First-principles data

crystal & space group & system & functional & V/N [Å3/atom] & observed \\
\hline
δ-CsPbI$_3$ & Pnma & - & PBEsol & 44 & volume 44.51 Å³/atom (295 K, diffraction) \\
Ru3Ir & Pmm2 & -1.5% biaxial strain in the (010) plane & PBEsol & 13 & - \\
CoBiTe & P2/m & +1.2% uniaxial strain along [100] & PET-MAD-S 1.6 (machine-learned potential) & 22 & - \\
α-ScHO$_2$ & Pnma & - & r2SCAN+D3(BJ) & 10 & - \\
NbWAl$_6$ & P4/mmm & - & LDA & 15 & - \\
Sn$_2$Mg$_3$As$_2$O$_2$ & I4/mmm & - & r2SCAN & 18 & - \\
Ag$_3$SBr & R32 & - & PET-OMAD-S (machine-learned potential) & 22 & - \\
CaMnBO4 & Ccc2, #37 & - & PBE+U & 14 & - \\
zinc-blende InP & F-43m & -2% biaxial strain in the (001) plane & GFN1-xTB (tight binding) & 26 & unstrained InP (F-43m): volume 25.27 Å³/atom (diffraction) \\
wurtzite ZnSe & - & -0.75% biaxial strain in the (0001) plane & PBE & 24 & unstrained ZnSe (P63mc): volume 22.39 Å³/atom (diffraction) \\
Mg$_2$CdAsP & Pmm2 & -1.2% uniaxial strain along [010] & PET-OMAD-S (machine-learned potential) & 20 & - \\
Ta$_2$WCo$_9$ & R3m & - & vdW-DF-cx & 12 & - \\
wurtzite CdSe & P6$_3$mc & - & LDA & 27 & volume 28.05 Å³/atom (diffraction) \\
2H-WSe$_2$ & - & - & optB88-vdW & 21 & volume 20.15 Å³/atom (diffraction) \\
HfZr$_2$Ti$_2$N$_5$ & C2/m & +2% biaxial strain in the (001) plane & SevenNet-0 (machine-learned potential) & 11 & - \\
Cs4SnS4 & P-43m & +3.6% biaxial strain in the (001) plane & PET-OMat-S (machine-learned potential) & 42 & - \\